DFT results

[PET-OMat-S (machine-learned potential)] Ti4PbC2Se (P-6m2): Hill shear modulus = 92.12 GPa, aggregate Young's modulus Y (VRH) = 224.6 GPa, elastic modulus C11 = 261.7 GPa, elastic modulus C12 = 78.43 GPa, elastic modulus C13 = 64.75 GPa, elastic modulus C33 = 260.7 GPa
[r²SCAN] C3NbTa3W2 (P3m1), ordered P3m1 structure with 0% unlike-atom pairs: density of states N(E) averaged over approximately EF ± 0.4 eV = 0.337 states/eV per atom
[GGA-PBEsol] HfP2Sc (R-3m): minimum optical phonon frequency ω_min at the Γ point (imaginary modes negative) = 160.4 1/cm
[HSE06+D3(BJ)] PtSeTe (P-3m1): calculated VBM–CBM gap = 0.00 eV
[CHGNet 0.3.0 (machine-learned potential)] Cu3Au-type Pt3V: average volume per atom = 15.0 Å^3/atom; vs measured: volume = 14.49 Å³/atom (diffraction)
[HSE] Sc2CuAl3 (P3m1), on the lattice of Sc2CuGa3: density of states N(E) averaged over approximately EF ± 0.2 eV = 0.284 states/eV per atom, Hill shear modulus = 72.38 GPa, aggregate Young's modulus Y (VRH) = 174.8 GPa, elastic modulus C11 = 214.4 GPa, elastic modulus C12 = 74.06 GPa, elastic modulus C13 = 54.28 GPa
[SevenNet-0 (machine-learned potential)] CoSn (Pm-3m): bulk modulus B0 = 134 GPa
[GGA-PBEsol] Ta2Ru (C2/m): density of states N(E) averaged over approximately EF ± 0.2 eV = 0.701 states/eV per atom
[HSE] Fe2Te3Tl (Cmcm), parallel magnetic moments: maximum local spin moment = 2.965 Bohr magnetons
[HSE] Br6Cs2KY (Fm-3m), (001) plane strained biaxially by +3.6%: average volume per atom = 44.4 Å^3/atom
[r²SCAN] α-CTa2: calculated VBM–CBM gap = 0.00 eV; vs measured: band gap = 0 eV (a metal, no gap)
[B1WC] BrCl3Cs3INa2 (I-4m2), cell parameters taken from Cs3Ag2Cl3IBr: calculated VBM–CBM gap = 4.42 eV
[WC] Cu4NbRh (F-43m): calculated VBM–CBM gap = 0.00 eV
[GGA-PBEsol] ZnPbTe2 (P4/mmm): Debye temperature (elastic) = 184.8 K
[MACE-MPA-0 (machine-learned potential)] Al3Co2Ni2Pt (Pmm2): E_f = -0.49 eV/atom
[r²SCAN] AsCoLa (I4_1md) (remark: doubtful: a missing or small moment may come from starting with too little spin, or none): elastic modulus C33 = 171.9 GPa, elastic modulus C44 = 35.94 GPa